{"compound": "Ca3Rb2Br8", "space_group": "C2/m", "method": "r²SCAN+rVV10", "electron effective mass along the b axis [m_e]": 0.38, "electron effective mass perpendicular to that direction [m_e]": 0.45}
{"compound": "FrRbO4", "space_group": "C2/m", "method": "DFT-r2SCAN", "ΔH_f [eV/atom]": -0.91}
{"compound": "Al2ZnAg", "space_group": "C2/m", "method": "DFT-r2SCAN", "R(450 nm) [%]": 76, "R(550 nm) [%]": 74, "R(633 nm) [%]": 79, "R(650 nm) [%]": 80}
{"compound": "AgIr3Ca2Ge4", "space_group": "P-4m2", "method": "DFT-r2SCAN", "average net Bader charge per Ca atom [e]": 1.45, "average net Bader charge per Ir atom [e]": -1.20, "average net Bader charge per Ag atom [e]": -0.19, "average net Bader charge per Ge atom [e]": 0.22}
{"compound": "PbEr2S4", "space_group": "Pnma", "method": "DFT-r2SCAN", "electric field gradient V_zz at Pb [×10²¹ V/m²]": -4.95, "Pb quadrupolar asymmetry parameter η_Q": 0.54}
{"compound": "potassium trimolybdate (K2Mo3O10)", "space_group": "C2/c", "method": "DFT-r2SCAN", "electric field gradient V_zz at K [×10²¹ V/m²]": -1.52, "K quadrupolar asymmetry parameter η_Q": 0.91, "magnitude of the K quadrupole coupling constant [MHz]": 2.22, "highest nuclear quadrupole resonance frequency of potassium [MHz]": 1.25}
{"compound": "NpBaSe3", "space_group": "Pnma", "method": "r²SCAN+rVV10", "minimum Np–Se interatomic distance [Å]": 2.72, "minimum Ba–Se interatomic distance [Å]": 3.34}
{"compound": "Zn7Cu2Sc3", "space_group": "R-3m", "method": "DFT-r2SCAN", "energy width ΔE of the hyperbolic window [eV]": 0.00, "interband ε_2 averaged over 800–2500 nm": 35}
{"compound": "Ca3Zn8Al3", "space_group": "Immm", "method": "DFT-r2SCAN", "Re(ε) at 633 nm": -13, "imaginary dielectric function ε_2(633 nm)": 24}
{"compound": "C6H5CuN4O2S", "space_group": "P2_1/c", "method": "r²SCAN+rVV10", "C46 [GPa]": -4.2}
{"compound": "PuK4O4", "space_group": "P-1", "method": "r²SCAN+rVV10", "per-atom electron population of the occupied K(3p) states": 5.9, "DOS-weighted average of E − E_VBM over occupied K 3p states [eV]": -14.99, "per-atom electron population of the occupied Pu(6d) states": 1.5, "DOS-weighted average of E − E_VBM over occupied Pu 6d states [eV]": -4.65, "per-atom electron population of the occupied Pu(5f) states": 4.8, "DOS-weighted average of E − E_VBM over occupied Pu 5f states [eV]": -2.51}
{"compound": "C16H12N2O8Zn", "space_group": "Fdd2", "method": "r²SCAN+rVV10", "electron DOS mass m_de [m_e]": 6.2, "CB effective density of states at 300 K [per cm³]": 3.9e+20, "spacing of the two lowest CBs [eV]": 0.00, "effective hole mass [m_e]": 21, "hole density-of-states effective mass [m_e]": 18, "valence-band effective DOS at 300 K [per cm³]": 2e+21}
{"compound": "C6H8N2O3", "space_group": "P-1", "method": "r²SCAN+rVV10", "minimum H–N interatomic distance [Å]": 1.01, "minimum C–H interatomic distance [Å]": 1.08, "minimum C–O interatomic distance [Å]": 1.22, "minimum C–N interatomic distance [Å]": 1.32, "nearest-neighbour spacing d(C–C) [Å]": 1.36}
{"compound": "YSc4Zr", "space_group": "Amm2", "method": "DFT-r2SCAN", "average Bader volume per Y atom [Å3]": 30.4, "average Bader volume per Sc atom [Å3]": 19.5, "average Bader volume per Zr atom [Å3]": 43.1}
{"compound": "Ba2AgB2O6", "space_group": "C2/m", "method": "DFT-r2SCAN", "separation of the two highest valence bands in the VBM spin channel [eV]": 0.61}
{"compound": "Bi3FeCr2O12", "space_group": "C2/c", "method": "r²SCAN+U shifted to the HSE06 gap", "direct absorption onset at α = 1 μm⁻¹ [eV]": 2.84, "calculated optical absorption onset relative to E_g [eV]": 0.01, "direct absorption onset at α = 10 μm⁻¹ [eV]": 2.92, "α_direct at λ = 589 nm [per μm]": 0.00, "ideal solar cell efficiency η (thickness L = 0.5 μm, direct absorption) [%]": 6.4}
{"compound": "MgMn2WO6", "space_group": "P21/c", "method": "r²SCAN+U", "C11 [GPa]": 259, "C12 [GPa]": 115, "C13 [GPa]": 100, "C22 [GPa]": 314, "C23 [GPa]": 107, "C33 [GPa]": 241}
{"compound": "Zr2TaRh3", "space_group": "Immm", "method": "DFT-r2SCAN", "electric field gradient V_zz at Zr [×10²¹ V/m²]": 2.86, "Zr quadrupolar asymmetry parameter η_Q": 0.04, "magnitude of the Zr quadrupole coupling constant [MHz]": 12.2, "highest nuclear quadrupole resonance frequency of zirconium [MHz]": 3.66, "electric field gradient V_zz at Ta [×10²¹ V/m²]": 11.2, "Ta quadrupolar asymmetry parameter η_Q": 0.19}
{"compound": "dioptase (CuSiO3·H2O)", "method": "r²SCAN+U", "mean atomic volume [Å³/atom]": 9.9, "lab value": "volume = 9.99 Å³/atom (diffraction)"}
{"compound": "P3N3Cl3F3", "space_group": "Cmc21", "method": "DFT-HSE06", "calculated min. direct gap [eV]": 7.04, "calculated SOC-corrected band gap [eV]": 6.94}
{"compound": "LaZrSb", "space_group": "P4/nmm", "method": "r²SCAN+rVV10", "ΔH_f [eV/atom]": -0.98}
{"compound": "LaNb6Sn6", "space_group": "P6/mmm", "method": "DFT-r2SCAN", "per-atom electron population of the occupied Sn(5s) states": 1.3, "centre of gravity of the occupied Sn 5s states with respect to the Fermi energy [eV]": -7.50, "per-atom electron population of the occupied Sn(5p) states": 2.7, "centre of gravity of the occupied Sn 5p states with respect to the Fermi energy [eV]": -2.57}
{"compound": "Au4Cu5Ni", "space_group": "P4/mmm", "method": "DFT-r2SCAN", "electric field gradient V_zz at Ni [×10²¹ V/m²]": 0.02}
{"compound": "ScCdCsSe3", "space_group": "P2_1/m", "method": "r²SCAN+rVV10", "effective mass of holes in a direction inclined at 7° to [101] [m_e]": 0.61, "effective mass of holes in the b direction [m_e]": 1.1, "[10−1] hole mass [m_e]": 3.5}